Simulation summary

1. FeCoNi2 (Pmmm): LDA (remark: doubtful: it includes the strain energy of another functional's geometry) formation energy 0.0 eV/atom
2. CuRu3 (Pm-3m, cubic): PET-OMat-S (machine-learned potential) formation energy 0.4 eV/atom
3. Cs3TaO8 (I-42m, tetragonal): MACE-MPA-0 (machine-learned potential) formation energy -1.6 eV/atom
4. Y2PCl3 (P4/mmm, tetragonal): MACE-MPA-0 (machine-learned potential) formation energy -1.9 eV/atom
5. yttrium orthoniobate (P2/c, monoclinic): r2SCAN (remark: doubtful: it includes the strain energy of another functional's geometry) formation energy -3.5 eV/atom
6. NiIrSi2 (Pmn21, orthorhombic): PBEsol formation energy -0.7 eV/atom
7. Y2InGaAl2N6 (P1, triclinic): SevenNet-0 (machine-learned potential) formation energy -1.0 eV/atom
8. BiSb3SeSTe4 (Cm, monoclinic): PBE+D3(BJ) formation energy -0.2 eV/atom
9. VSn2SSe5 (Cm, monoclinic): r2SCAN+rVV10 formation energy -0.5 eV/atom
10. Cs2AgTaS4 (Fddd): MACE-MPA-0 (machine-learned potential) formation energy -1.1 eV/atom
11. zircon-type lanthanum(III) phosphate: PBE (remark: doubtful: it includes the strain energy of another functional's geometry) formation energy -3.0 eV/atom [expt.: LaPO4 (P21/c): formation enthalpy -1994 kJ/mol (powder, 298 K, oxide melt solution calorimetry)]
12. Ta3Hf4TiSi8 (Pmm2, orthorhombic): PET-OMat-S (machine-learned potential) formation energy -0.4 eV/atom
13. Mn6ZnGaN2 (Fm-3m): LDA formation energy -0.4 eV/atom
14. In3GaAl2N6 (Cm, monoclinic): MACE-MPA-0 (machine-learned potential) formation energy -0.5 eV/atom
15. rhodium triantimonide (Im-3, cubic): optB88-vdW (remark: doubtful: it includes the strain energy of another functional's geometry) formation energy -0.2 eV/atom [expt.: formation enthalpy -135.2 kJ/mol, or -0.3503 eV/atom (powder, high-temperature direct synthesis calorimetry)]
16. zircon (ZrSiO4): MACE-MPA-0 (machine-learned potential) formation energy -3.3 eV/atom [expt.: formation enthalpy -2023.8 kJ/mol (zircon, 298 K)]